Simulation summary

Ca4SeTe3 [Cmmm] was studied in mBJ (remark: doubtful), where its mean electron mass equals 0.42 electron masses.
Ba2 Cu1 S3 [Immm, orthorhombic] was studied in HSE06 hybrid DFT (remark: without LO-TO splitting), where its top optical phonon equals 294 cm⁻¹.
MgScCuSn [F-43m] was studied in HSE06 hybrid DFT, where its longitudinal speed of sound in a polycrystal equals 4.539 km/s, its transverse speed of sound in a polycrystal equals 2.379 km/s and its elastic Debye temperature equals 294.9 K.
Ba2Sn [I4/mmm] was studied in DFT (PBEsol) (remark: without LO-TO splitting), where its top optical phonon equals 94 cm⁻¹.
K1 Rb1 Se1 [P4/nmm, tetragonal] was studied in DFT-LDA, where its theoretical band gap equals 1.6 eV.
fcc iridium [Fm$\bar{3}$m, cubic] (-0.8% uniaxial strain along [110]) was studied in DFT (PBEsol), where its density of states within about 0.2 eV of the Fermi level equals 0.891 states/eV per atom, its mean Fermi velocity equals 8.044 10⁵ m/s, its Drude plasma energy (mean over directions) equals 10.80 eV, its resistivity times mean free path, ρλ (mean over directions) equals 3.667 10⁻¹⁶ Ω m², its energy relative to the unstrained cell equals 1.806 meV/atom and its uniaxial stress, positive in tension equals -5.253 GPa. When Ir (Fm-3m) is measured, the product of resistivity and mean free path is 3.8 10⁻¹⁶ Ω m² (film, 295 K, by Fuchs' model, Fuchs-Sondheimer fit of resistivity against thickness).
Within r2SCAN meta-GGA, Al2 Ga1 N3 [Immm, orthorhombic] (+0.75% biaxial strain in the (010) plane) is found to have a longest distance from Ga to its first shell of neighbours of 2.104 Å and a strain normal to the (010) plane of -0.633 %.
Within r2SCAN meta-GGA, Sc2ZnO4 [R3m] (at 12 GPa) is found to have a lowest optical phonon at the zone centre (negative if imaginary) of 93.73 cm⁻¹, a mean lattice thermal conductivity at 300 K of 6.993 W/(m K), a lattice thermal conductivity along the c axis at 300 K of 5.354 W/(m K) and a mean lattice thermal conductivity at 300 K with a single isotope of each element of 7.055 W/(m K).